Simulation summary

* PtNiGeSi (P21), -0.75% [100] uniaxial strain: PBE a 4.909 Å, b 4.612 Å, lattice constant c 5.172 Å, D_calc 10.21 g/cc, average distance from each atom to its closest neighbor 2.423 Å, shortest bond length from Ni to its first coordination sphere 2.406 Å
* Pb2HfTiO6 (P4/mmm), under an applied pressure of 6 GPa: r2SCAN dilatation ΔV/V -3.025 %
* Ge2ZrTiO8 (P2), -0.75% biaxial strain in the (001) plane: PBE m_e* 1.56 m_0
* Y2ScAlN4 (R-3m): TPSS (remark: doubtful: the gap is so narrow that the bands may be inverted) m_e* 0.24 m_0
* LiAsSe2 (Cc): GW (G0W0@PBE) calculated band gap 1.25 eV; vs measured: band gap = 1.11 eV (powder)
* Sn3Ge3N8 (Pm), -3% biaxial strain in the (001) plane, other dimensions held: PBEsol (remark: doubtful) directional harmonic mean hole mass ⟨1/m_h*⟩⁻¹ 1.801 m_0
* cubic SrTiO3 (Pm-3m), +2% biaxial strain in the (110) plane, other dimensions held: PBE0 calculated E_g (direct) 4.178 eV; vs measured: unstrained SrTiO3 (cubic perovskite, Pm-3m): smallest direct gap = 3.75 eV
* ZrMoCS (P3m1), 50% unlike-species pairs, P3m1 ordering: PBE calculated band gap 0.00 eV